| Compound | Space group | Functional | Volume [Å³/atom] | experiment |
|---|---|---|---|---|
| diaspore (HAlO2) | Pnma | MACE-MPA-0 (machine-learned potential) | 7.6 | volume 7.38 Å³/atom (diffraction) |